DFT results

Task: estimate the HSE12s result for a (010) slab of orthorhombic VMgO₃ [Cmcm] (20.3 Å film).
Answer: maximum site-projected spin moment 0.800 μ_B

Q: What does HSE06 give for a (100) slab of tetragonal americium oxychloride (AmOCl) [P4/nmm] (5.9 Å film)?
A: The maximum site-projected spin moment is 5.412 μ_B.

Task: estimate the HLE17 result for rhombohedral Mn₃Na₂Cl₈ [R3̄m].
Answer: maximum site-projected spin moment 4.617 μ_B

Task: estimate the r2SCAN result for a Hg_{Li} center in monoclinic Cu₂Li₂TeO₆ [C2/m] (1 in 8) (remark: doubtful).
Answer: maximum site-projected spin moment 0.614 μ_B

Q: What does PBEsol give for cubic Tl₃Tb [Pm3̄m] (remark: not the ground state)?
A: The maximum site-projected spin moment is 5.802 μ_B.

Q: What does LDA give for NiC2N2SeS [Cm]?
A: The maximum site-projected spin moment is 1.029 μ_B and the mixing energy relative to NiC₂N₂S₂ and NiC₂N₂Se₂ in the C2/m structure is 2.167 meV/atom.

Task: estimate the r2SCAN result for a (010) slab of monoclinic V₂Sc₂O₇ [C2/m] (4.4 Å film).
Answer: maximum site-projected spin moment 0.807 μ_B

Task: estimate the PBEsol result for a (100) slab of PbFCl-type gadolinium oxychloride (3.9 Å film).
Answer: maximum site-projected spin moment 6.818 μ_B

Q: What does PBE0 give for Pt6Pd6S23Cl [Cm]?
A: The maximum site-projected spin moment is 0.251 μ_B.

Task: estimate the EV93 result for a (112̄0) slab of trigonal OsCrTlO₆ [P312] (10.2 Å film).
Answer: maximum site-projected spin moment 2.089 μ_B

Q: What does HSE06 give for a (100) slab of orthorhombic VWO₄ [Pmn2₁] (5.6 Å film)?
A: The maximum site-projected spin moment is 1.545 μ_B.

Task: estimate the LDA+U result for AmOBr [P4/nmm].
Answer: maximum site-projected spin moment 5.316 μ_B

Task: estimate the optPBE-vdW result for NiWO4 [P2/c] (remark: not the ground state).
Answer: maximum site-projected spin moment 1.548 μ_B
Experiment gives NiWO4 (P2/c) an ordered moment of 2.25 μB (single crystal, for Ni, single-crystal neutron diffraction).

Q: What does PBEsol give for orthorhombic CoAuNa₄O₅ [Cmcm]?
A: The maximum site-projected spin moment is 2.648 μ_B.

Q: What does HSE06 give for a Ni_{V} center (site 1 of 4) in rhombohedral ordered Zr₀.₅Ti₀.₅VN₂ [R3m] (25% Ni)?
A: The maximum site-projected spin moment is 1.604 μ_B.

Task: estimate the TASK result for trigonal InZnMoF₆ [P312].
Answer: maximum site-projected spin moment 2.704 μ_B

Q: What does PBEsol give for the (100) surface of PuOF [P4/nmm] (3.9 Å film)?
A: The maximum site-projected spin moment is 4.110 μ_B.

Q: What does optPBE-vdW give for La2NiTiO6 [P21/c]?
A: The maximum site-projected spin moment is 1.529 μ_B.
Experimentally, it has an ordered moment of 2.05 μB (for Ni, 1.5 K, neutron powder diffraction).

Q: What does HISS give for a neutral Y vacancy (16-fold site) in Y3Fe8Ni [R-3m] (36-atom cell)?
A: The maximum site-projected spin moment is 3.037 μ_B.

Q: What does HSE06 give for a P_{Se} center in monoclinic CaCs₂Se₂ [C2/c] (1 in 12) (remark: doubtful: two programs disagree under PBEsol)?
A: The maximum site-projected spin moment is 0.597 μ_B.

Task: estimate the r2SCAN result for monoclinic Zn₁₂Mg₄S₄Te₁₁I [Cm] (remark: doubtful).
Answer: maximum site-projected spin moment 0.000 μ_B

Task: estimate the HSEsol result for the (100) surface of Ga2MnWO8 [Cmmm] (9.5 Å film).
Answer: maximum site-projected spin moment 3.538 μ_B

Task: estimate the TM result for a (010) slab of monoclinic Ag₂Cr₂SbS₆ [C2/m] (10.7 Å film).
Answer: maximum site-projected spin moment 2.754 μ_B

Task: estimate the PBEsol result for monoclinic NiCsC₃N₃S₃ [P2₁/c].
Answer: maximum site-projected spin moment 1.423 μ_B

Q: What does mBEEF give for Cs3MnH5 [I4/mcm]?
A: The maximum site-projected spin moment is 4.345 μ_B.

Task: estimate the RS-DDH result for V substituting for Te (site 3 of 3) in alpha-As2Te3 [C2/m] (1 in 18).
Answer: maximum site-projected spin moment 2.159 μ_B

Task: estimate the mBEEF result for rhombohedral CrZnLa₂O₆ [R3̄].
Answer: maximum site-projected spin moment 2.081 μ_B

Task: estimate the PBEsol+SOC result for rhombohedral CoLa₂MgO₆ [R3̄].
Answer: maximum site-projected spin moment 0.745 μ_B and maximum magnitude of the site-projected orbital moment 0.083 μ_B

Task: estimate the PBEsol+SOC result for a neutral Ga vacancy (site 3 of 3) in Ga3Al3P4As2 [Cm] (36-atom cell).
Answer: maximum site-projected spin moment 0.191 μ_B and maximum magnitude of the site-projected orbital moment 0.001 μ_B

Q: What does MS-B86bl give for an atomically thin sheet of rhombohedral MnC₂O₆ [R3̄] (2 layers)?
A: The maximum site-projected spin moment is 2.799 μ_B.

Task: estimate the PBEsol result for rhombohedral VTiO₃ [R3c].
Answer: maximum site-projected spin moment 1.327 μ_B

Task: estimate the DD-RSH-CAM result for rhombohedral GdKS₂ [R3̄m].
Answer: maximum site-projected spin moment 7.055 μ_B